| formula | symmetry | system | method | remark | result | observed |
|---|---|---|---|---|---|---|
| CdSnSe2 | P-6m2 | - | GGA-PBEsol | - | electronic DOS in a window of about ±0.2 eV centered on the Fermi energy 0.109 states/eV per atom | - |
| LiScSTe | Pmm2 | - | BLYP | - | formation enthalpy -1.41 eV per atom | - |
| Fe2PtNi | Pmmm | - | DFT-LDA | - | formation enthalpy -0.07 eV per atom | - |
| L12 LaPb3 | Pm-3m | -1% biaxial strain in the (001) plane | GGA-PBEsol | - | volume per atom 28.8 A^3/atom | unstrained LaPb3 (Pm-3m): volume = 29.52 Å³/atom (diffraction) |
| Ta2Nb2WB5 | R-3m | - | LAK | - | electronic DOS in a window of about ±0.2 eV centered on the Fermi energy 0.226 states/eV per atom | - |
| ordered In0.5Ga0.5P | P3m1 | - | GGA-PBEsol | - | hole eff. mass (directional harmonic avg.) 0.161 m₀ | - |
| AgSn3 | Pm-3m | sheared by +4.5% between the [001] and [110] axes | r²SCAN | - | average Fermi velocity 8.528 10⁵ m/s; shear component of the stress tensor 0.749 GPa | - |
| InGa2Sb3 | P3m1 | - | PET-OMat-S+D3(BJ) (machine-learned potential) | - | formation enthalpy -0.05 eV per atom | - |
| ordered Sc0.5Ga0.5N | Cm | (001) in-plane biaxial strain of -1.5% | PET-OMat-S (machine-learned potential) | - | volume per atom 12.8 A^3/atom | - |
| eta-Fe5Si3 | - | - | GGA-PBE | - | electronic DOS in a window of about ±0.4 eV centered on the Fermi energy 0.834 states/eV per atom; spin polarization P close to the Fermi level -39.52 %; maximum spin magnetic moment on a single atom 1.755 Bohr magnetons | ordered moment = 1.05 μB (D8_8 (Mn5Si3 type), for Fe, 0 K, 4d site) |
| Ca4PdO6 | R-3c | (0001) in-plane biaxial strain of -1.2% | HSE06@PBE | - | calculated VBM–CBM gap 3.57 eV | - |
| B2NP | Cm | -2.4% axial strain in the [001] direction | SevenNet-0+D3(BJ) (machine-learned potential) | - | volume per atom 9.1 A^3/atom | - |
| B3V3N8 | P-6 | -4.5% uniaxial strain along [1-100], other dimensions held | r²SCAN | - | strain energy 23.31 meV atom⁻¹; σ_uniaxial (tensile > 0) -16.52 GPa | - |
| Cr2ZrTiN4 | Pmm2 | +1% axial strain in the [010] direction | GGA-PBEsol | - | lattice constant a 3.045 angstrom; length of lattice vector b 4.315 angstrom; c-axis length 5.861 angstrom; ρ 6.451 g cm⁻³; mean nearest-neighbour distance 2.071 angstrom; minimum first-shell distance around N 2.027 angstrom | - |
| HYO2 | Pmn21 | - | optB86b-vdW | - | calculated VBM–CBM gap 4.86 eV | - |
| 3R-WS2 | - | sheared by +3.6% between the [1-100] and [0001] axes | LDA (VWN) | - | calculated direct band gap 1.879 eV | unstrained WS2 (3R, R3m): smallest direct gap = 2.06 eV (77 K, A exciton transition energy, exciton binding not added) |
| rutile GeO2 | P42/mnm | +2% axial strain in the [001] direction | rigid-ion Morse (force field) | - | strain energy 5.172 meV atom⁻¹; σ_uniaxial (tensile > 0) 8.663 GPa | - |
| Nb2O5 | C2/m | - | GGA-PBE | - | volume per atom 18.3 A^3/atom | Nb2O5 (C2/c): volume = 11.91 Å³/atom (diffraction) |
| ZnPdO2 | Pmna | - | SevenNet-0 (machine-learned potential) | - | min. optical phonon freq. at Γ (imag. as negative) -54.00 1/cm | - |
| Cs2SnI6 double perovskite | - | +2% strain along the [111] axis, no transverse cell relaxation | HSE06@PBE | - | calculated VBM–CBM gap 1.02 eV | - |
| cubic SrZrO3 | - | (111) in-plane biaxial strain of +3% | GGA-PBEsol | - | volume per atom 14.6 A^3/atom | unstrained SrZrO3 (Pnma): volume = 13.79 Å³/atom (diffraction) |
| LaLuO3 | P3m1 | - | GGA-PBE | - | calculated direct band gap 4.453 eV | LaLuO3 (Pnma): optical gap = 5.6 eV (at an unstated temperature, on a single crystal) |
| SrPbZrTiO6 | Pmm2 | - | GGA-PBEsol | - | formation enthalpy -2.90 eV per atom | - |
| B2 ScAl | Pm-3m | (111) in-plane biaxial strain of +3% | GGA-PBE | - | electronic DOS in a window of about ±0.2 eV centered on the Fermi energy 0.480 states/eV per atom; average Fermi velocity 4.502 10⁵ m/s; strain energy 20.61 meV atom⁻¹; direction-averaged in-plane stress σ_ip (positive for tension) 5.437 GPa | - |
| GeTiN2 | R-3m | - | r²SCAN | doubtful | electronic DOS in a window of about ±0.2 eV centered on the Fermi energy 0.122 states/eV per atom | - |
| SbGaP2 | P3m1 | - | PBE+D3(BJ) | - | volume per atom 25.0 A^3/atom | - |
| In8P7As | Fmm2 | - | WC | - | calculated direct band gap 0.400 eV | - |
| tetragonal BaO2 | I4/mmm | - | optB88-vdW | - | hole eff. mass (directional harmonic avg.) 3.071 m₀ | - |
| Heusler LiAg2Sn | - | - | GGA-PBEsol | doubtful | electronic DOS in a window of about ±0.4 eV centered on the Fermi energy 0.230 states/eV per atom | - |
| LiScMn2O4 | P4/mmm | - | GGA-PBE | not the ground state | net magnetic moment μ 0.80 μB/atom | - |
| BiGaO3 | I4/mcm | - | GGA-PBE | without LO-TO splitting | top zone-centre optical mode 670 1/cm | - |
| PbBi2ZrO6 | Pmm2 | - | r²SCAN | - | formation enthalpy -1.77 eV per atom | - |